| Compound | Symmetry | Theory | Remark | Result | expt. |
|---|---|---|---|---|---|
| Ga2SO2(SO4)2F2 | P1 | r2SCAN+rVV10 | - | density 3.18 g/cm³; atomisation energy per atom 4.41 eV/atom | - |
| TlKBr$_{2}$ | Amm2 | r2SCAN+rVV10 | - | shear modulus μ 8 GPa; E-modulus 22 GPa | - |
| Li$_{3}$NaSiS$_{4}$ | Aea2 | r2SCANh | - | calculated energy gap 4.91 eV | - |
| MoTaN | P4/nmm | DFT (PBE) | - | ΔH$_{f}$ -0.76 eV/atom | - |
| Pd2As | P-62m | r2SCAN+rVV10 | - | shear modulus μ 18 GPa; E-modulus 51 GPa | - |
| PdNi$_{2}$Mn | P4/mmm | r2SCAN meta-GGA | - | cell volume per atom 12.5 Å³ per atom | - |
| CsTbS2 | R-3m | r2SCAN meta-GGA | 4f moments left out | magnetic moment per atom 0.00 Bohr magnetons per atom | - |
| Rh8Hg2Cd3Sn3 | Pm-3m | r2SCAN meta-GGA | - | density 12.12 g/cm³; energy relative to the most stable decomposition products 33 meV/atom; atomisation energy per atom 3.87 eV/atom; DOS at E$_{F}$ 0.24 per eV per atom | - |
| NaNdTe2 | I41/amd | r2SCAN+rVV10 | - | ΔH$_{f}$ -1.56 eV/atom | - |
| BeNaAs | P-6m2 | HSE06 hybrid DFT | - | calculated energy gap 1.01 eV | - |
| FeLuO$_{3}$ | Cmcm | r2SCAN+U | - | ΔH$_{f}$ -2.77 eV/atom | - |
| TaYSr$_{2}$O$_{6}$ | R-3 | DD-r2SCANH with spin-orbit coupling | - | calculated energy gap 6.52 eV | TaYSr2O6 (P21/c): optical gap = 4.7 eV (at room temperature, from the onset of optical absorption) |
| Li2SiF6 | P312 | G0W0@r2SCAN (without spin-orbit coupling, for such light atoms) | - | minimum vertical band gap from one-shot GW with spin-orbit coupling 14.29 eV; calculated difference between the direct and fundamental band gaps (G0W0+SOC) 0.14 eV | - |
| Ag$_{4}$Y$_{5}$KO$_{10}$ | R-3m | HSE06 hybrid DFT | - | calculated smallest direct band-gap energy E$_{g}$,dir 4.46 eV | - |
| Rb2TaBr6Cl | Fd-3m | HSE06 hybrid DFT | - | calculated smallest direct band-gap energy E$_{g}$,dir 3.02 eV | - |
| W$_{3}$Zn$_{2}$Rb$_{2}$O$_{12}$ | R3 | r2SCAN meta-GGA | - | magnetic moment per atom 0.00 Bohr magnetons per atom | - |
| WCoCa$_{2}$O$_{6}$ | P2$_{1}$/c | r2SCAN+U | - | density 5.97 g/cm³; energy relative to the most stable decomposition products -11 meV/atom | - |
| B20 AlPt | - | the RPA on formation and cohesion (on PBEsol's orbitals) | - | ΔE$_{f}$^RPA -1.09 eV/atom | formation enthalpy = -47.95 kcal/mol, or -1.04 eV/atom (298 K) |
| LiCuO2 | P3m1 | r2SCAN meta-GGA | - | ΔH$_{f}$ -1.21 eV/atom | - |
| AgPd | Fd-3m | r2SCAN meta-GGA | - | compression modulus 143 GPa | - |
| Ag$_{13}$Mg$_{7}$ | Imm2 | r2SCAN meta-GGA | - | cell volume per atom 18.0 Å³ per atom | - |
| ReFe2Be20 | Fd-3m | r2SCAN meta-GGA | - | shear modulus μ 138 GPa; E-modulus 319 GPa | - |
| TaHfLuO$_{6}$ | Pc | r2SCAN meta-GGA | without LO-TO splitting | maximum zone-center phonon frequency (no LO-TO splitting) 843 1/cm | - |
| ZnRuMg$_{2}$ | Fm-3m | r2SCAN meta-GGA | - | cell volume per atom 15.5 Å³ per atom | - |
| CoMoSi | Cmcm | r2SCAN meta-GGA | - | compression modulus 281 GPa | - |
| ZrHfO$_{2}$ | P-6 | r2SCAN meta-GGA | - | ΔH$_{f}$ -2.86 eV/atom | - |
| Au$_{3}$KS$_{2}$ | P2$_{1}$3 | HSEsol | - | calculated smallest direct band-gap energy E$_{g}$,dir 3.62 eV; density 6.00 g/cm³; energy relative to the most stable decomposition products 15 meV/atom | - |
| Cu$_{2}$MoTi$_{3}$Zr$_{2}$ | P4mm | r2SCAN+rVV10 | - | calculated energy gap 0.00 eV | - |
| Ba$_{5}$PHF$_{8}$ | P4mm | r2SCAN+rVV10 | - | cell volume per atom 19.8 Å³ per atom | - |
| VFe$_{3}$Mn$_{2}$O$_{8}$ | C2/m | r2SCAN+U | - | density 4.94 g/cm³; energy relative to the most stable decomposition products 30 meV/atom | - |
| Rh$_{4}$Hf$_{3}$ | R-3 | r2SCAN meta-GGA | - | calculated energy gap 0.00 eV | - |
| ReRuO$_{6}$ | R-3 | r2SCAN meta-GGA | - | largest atom-resolved magnetic moment 0.99 μ_B; saturation magnetization 0.00 T; modulus of the electron spin polarization P(E$_{F}$) 0.0 %; min(E$_{non}$-FM) − E$_{FM}$ -131.6 meV per magnetic atom | - |